Simulation summary

Task: estimate the r²SCAN+SOC result for Bi substituting for P in CdSnPAs (space group P1) (1 in 10) (remark: doubtful: it includes the strain energy of another functional's geometry).
Answer: substitutional energy 0.83 eV

Task: estimate the rVV10 result for NbW3Se4Te4 (space group P3m1) (remark: doubtful).
Answer: average DOS within approximately ±0.4 eV of the Fermi level 0.291 states/eV per atom

Q: What does r²SCAN give for monoclinic NbAs2 (niobium diarsenide) (space group C2/m, #12)?
A: The length of lattice vector a is 9.372 Å, the length of lattice vector b is 3.419 Å and the lattice parameter c is 7.846 Å.
In the lab, it shows a = 9.356, b = 3.383, c = 7.797 Å (powder X-ray diffraction, on the paper's own axes).

Task: estimate the r²SCAN result for the (110) surface of AuZn2Ga (space group P4/mmm) (12.3 Å film).
Answer: surface energy γ 0.49 J/m2

Task: estimate the HSE06 result for tetragonal SrCoNiP2 (space group I-4m2, #119).
Answer: total magnetic moment per atom 0.37 μB per atom

Task: estimate the AM05 result for a neutral krypton interstitial (Kr_i) in trigonal CsCdTlCl6 (space group P312, #149) (pure-element reservoirs, 27-atom supercell) (remark: doubtful: it includes the strain energy of another functional's geometry).
Answer: energy of formation 0.58 eV

Q: What does r²SCAN give for the (100) surface of Sr2Ag2NiO2Se2 (space group I4/mmm) (4.0 Å film)?
A: The surface energy γ is 0.88 J/m2.

Q: What does DD-r²SCANH give for substitutional arsenic on the nitrogen site (As_N) (site 4 of 4) in monoclinic Mg2SnSiN4 (space group P21, #4) (substitution level 1/16)?
A: The calculated largest energy gap near the Fermi level is 3.363 eV and the calculated electronic gap between occupied and empty levels is 3.363 eV.